ScFeO3 (R3c): calculated and measured properties

### Lattice constant a
| source | value | notes |
|---|---|---|
| experiment | 5.197 Å | powder |
| PBEsol | 5.053 Å | calculated |

### Lattice constant c
| source | value | notes |
|---|---|---|
| experiment | 13.936 Å | powder |
| PBEsol | 13.27 Å | calculated |